How well do first-principles methods describe (C4H8O2S2)(C4H6O4) (P-1)?

Volume
- calculated, HSE06+D3: 9.143 Å³/atom
- calculated, r2SCAN+D3(BJ): 8.971 Å³/atom
- calculated, rVV10: 9.037 Å³/atom
- calculated, r2SCAN+D3(BJ)-ATM: 9.08 Å³/atom
- calculated, r2SCAN+rVV10: 8.79 Å³/atom
- calculated, PBEsol+D3: 8.364 Å³/atom
- lab: 9.25 Å³/atom (120 K, diffraction)